InAlN2 [P3m1] by GW (G0W0 from PBE) => computed bandgap 1.92 eV; vs lab value: Al0.5In0.5N (alloy, wurtzite, P63mc): optical gap 2.56 eV (film, sputtered on sapphire, degenerate n-type 10^20-10^21 cm-3, Burstein-Moss shifted)
rhombohedral Sn2Cd3STe4 [R3m] by AM05 (remark: doubtful: the gap is so narrow that the bands may be crossed or inverted) => computed bandgap 0.10 eV
tetragonal AlNbO4 [I4_1md] by HSE06 => computed bandgap 3.65 eV
tetragonal PdAu2Zn [P4mm] by r²SCAN-L => computed bandgap 0.00 eV
hexagonal ordered Si0.5Sn0.5 [P-6m2], (0001) plane strained biaxially by +1% by HSE06 => computed bandgap 0.54 eV
monoclinic Y2CoGa3 [Cm] by PBEsol+DMFT => computed bandgap 0.00 eV
tetragonal MgVGe [P4/nmm] by BLYP => computed bandgap 0.00 eV
orthorhombic ordered Cd0.6Hg0.4Te [Imm2] by HSE06 => computed bandgap 0.78 eV
In4GaN5 [I-4] by PBEsol => computed bandgap 0.00 eV; vs lab value: Ga0.2In0.8N (alloy, P63mc): band gap 0.98 eV (film, 10 K, photoluminescence)
monoclinic PbCdSn2Se4 [C2/m], (010) plane strained biaxially by +1.5% by vdW-DF-cx => computed bandgap 0.44 eV
monoclinic HfSn2S5Se [Cm], uniaxially strained by -3% along [001] by HSE06+D3(BJ) => computed bandgap 1.37 eV
cubic Rb3PTe4 [I-43m] by SCAN => computed bandgap 1.00 eV
ZnP [P-1] by PBEsol => computed bandgap 0.00 eV
orthorhombic MnO2 [Pnnm], at 4.5 gigapascals by PBEsol => computed bandgap 0.00 eV; vs lab value: MnO2 (β) at ambient pressure: band gap 0.26 eV (thermal gap from intrinsic conduction, intrinsic conductivity vs temperature)
orthorhombic ordered MnFeHf0.5Zr0.5Si2 [C222] by PBEsol+DMFT => computed bandgap 0.00 eV
Zn3V2O8 [P-1] by r2SCAN => computed bandgap 2.78 eV; vs lab value: Zn3V2O8 (Cmce): band gap 2.96 eV (powder, UV-vis absorption edge with integrating sphere)